Calculated properties

rock-salt CsF (space group Fm-3m), +3% biaxial strain in the (001) plane, other dimensions held
functional: MACE-MPA-0 (machine-learned potential)
remark: without LO-TO splitting
highest phonon wavenumber at q = 0 (without LO–TO splitting): 99 cm-1
measured: CsF (Fm-3m): highest zone-centre phonon = 127 cm⁻¹ (film, far-infrared transmission)

Sc3AlO6 (space group #155)
functional: DFT-PBEsol
ρ: 3.968 g cm⁻³
average nearest-neighbor distance: 1.979 Å
lattice parameter a: 5.190 Å
unit-cell parameter c: 27.75 Å
mean Sc-site bond distance (CN = 6): 2.118 Å

Ga3NAs2 (space group #156), [0001] axis strained uniaxially by -1%
functional: DFT-PBE
average transverse strain: 0.235 %

RuNiSi4 (space group R-3m)
functional: DFT-PBEsol
V/N: 13.9 Å³/atom

NaLiNb2O6 (space group #146)
functional: HSE06@PBE
calculated lowest direct bandgap: 5.162 eV

Cu2PbO2 (space group #15), strained +3.38% in shear between [001] and [010]
functional: mBJ
electron band mass: 0.46 mₑ

LiSrGaP2 (space group #119)
functional: HSE06@PBE
calculated VBM–CBM gap: 1.36 eV

B1 lanthanum arsenide, -1% isotropic strain within the (110) plane
functional: DFT-PBE
remark: doubtful
DOS within ~0.2 eV of EF: 0.095 states/eV per atom

calcium titanate (space group #160)
functional: GW (G0W0@PBE)
calculated VBM–CBM gap: 4.07 eV
measured: CaTiO3 (Pnma): band gap = 3.2 eV (powder, 295 K, UV-vis absorption)

Pb6SSe2Te3 (space group C2/m)
functional: DFT-PBEsol
remark: doubtful
reciprocal of the direction-averaged inverse hole effective mass: 0.104 mₑ

monoclinic InGaO3 (space group C2/m), -1.5% uniaxial strain along [010], other dimensions held
functional: PBE+D4
strain energy: 2.504 meV atom⁻¹
longitudinal stress in uniaxial tension (+) or compression (−): -4.301 GPa

Be3P2 (space group Ia-3)
functional: DFT-r2SCAN
E_form: -0.31 eV/atom